First-principles data

Calculations on Al₇Cu₂₄Sb(100) surface (Amm2) with r²SCAN yield a surface energy of 1.46 J/m2.
Calculations on Na₂O₈P₂Si (P3̄) (compare: mixture) with RPBE against the same mixture yield an energy in RPBE above the mixture of its competing phases of 81 meV per atom.
Calculations on a neutral oxygen vacancy (V_O) in Na₂O₆TeZr (R3) with r²SCAN yield a change of the net moment by a vacancy of 0.00 μB.
Calculations on KN₂Ta (Pbca) with HSE06 yield a calculated band gap of 3.75 eV. In the lab, it shows a band gap of 2.5 eV (powder, diffuse reflectance).
With r²SCAN, we obtain for AgCu₂Se₄Ta (Pma2) a magnetic moment of 0.00 μB/atom.
Calculations on Cu3PSe2S2 (Fmm2) with r²SCAN yield a volume of 18.7 Å³/atom.
With r2SCAN+rVV10, we obtain for the (10-10) surface of MgZnBeTe3 (P61) a surface energy of 0.43 J/m2.
With r²SCAN, we obtain for BeGeSi29N40 (Pm) a calculated band gap of 3.77 eV.